BaCaMnO4 (I4mm), +1% uniaxial strain along [001] by r²SCAN => calculated band gap 0.98 eV
tetragonal Ag3Pt4Sn (I4/mmm, No. 139) by MACE-MPA-0 (machine-learned potential) => lowest optical phonon at the zone centre (negative if imaginary) 58.93 cm⁻¹
hexagonal IrNi5 (P-62m, No. 189), -1.5% biaxial strain in the (0001) plane by r²SCAN => density of states within about 0.2 eV of the Fermi level 1.174 states/eV per atom, spin polarisation near the Fermi level -70.25 %, largest spin moment on one atom 0.847 μB
baddeleyite-type titanium dioxide (P2_1/c, No. 14) by r²SCAN => energy of formation -3.33 eV per atom [measured: TiO2 (phase not stated): formation enthalpy = -944.7 kJ/mol (298 K)]
rhombohedral Al4CaCuGe2 (R-3m, No. 166) by PET-OMat-S (machine-learned potential) => volume 19.6 Å³ per atom
cubic Pd3Ru (Pm-3m, No. 221) by r2SCAN+SOC => density of states within about 0.2 eV of the Fermi level 1.449 states/eV per atom
trigonal B5GaP6 (P3m1, No. 156) by HSE06 => calculated band gap 0.00 eV
tetragonal MgSe4Y2 (I-4, No. 82) by HSE06 => bulk modulus 20 GPa
hexagonal B3Rh2 (P6_3/mmc, No. 194) by MACE-MPA-0 (machine-learned potential) (remark: doubtful: it relaxed to a cell whose proportions differ from the given one's by over 8%) => energy of formation -0.19 eV per atom
CsNaMgPb (Ama2) by SCAN+rVV10 (remark: doubtful: it includes the strain energy of another functional's geometry) => energy of formation -0.16 eV per atom
hexagonal KPSn (P6_3mc, No. 186) by PBEsol => elastic Debye temperature 253.1 K
trirutile-type lithium hexafluorotitanate, +0.8% biaxial strain in the (100) plane by PBEsol => volume 10.7 Å³ per atom [measured: unstrained Li2TiF6 (P42/mnm): volume = 10.64 Å³/atom (diffraction)]
orthorhombic Cd3Se4Sn (Cmmm, No. 65) by r²SCAN => density 6.674 g/cm³, mean distance to the nearest neighbour 2.854 Å
trigonal Se10TiW4 (P-3m1, No. 164) by rev-vdW-DF2 => volume 20.6 Å³ per atom
rhombohedral Sb3Te4 (R-3m, No. 166), on the lattice of Sb3Se4 by r2SCAN+D4 => density of states within about 0.2 eV of the Fermi level 0.459 states/eV per atom
Co5AlCu (I4mm), -0.8% biaxial strain in the (001) plane by PBEsol+DMFT => largest lasting moment of a d shell in the paramagnet 0.913 μB, largest instantaneous moment of a d shell 1.641 μB, mass enhancement of the quasiparticles 2.234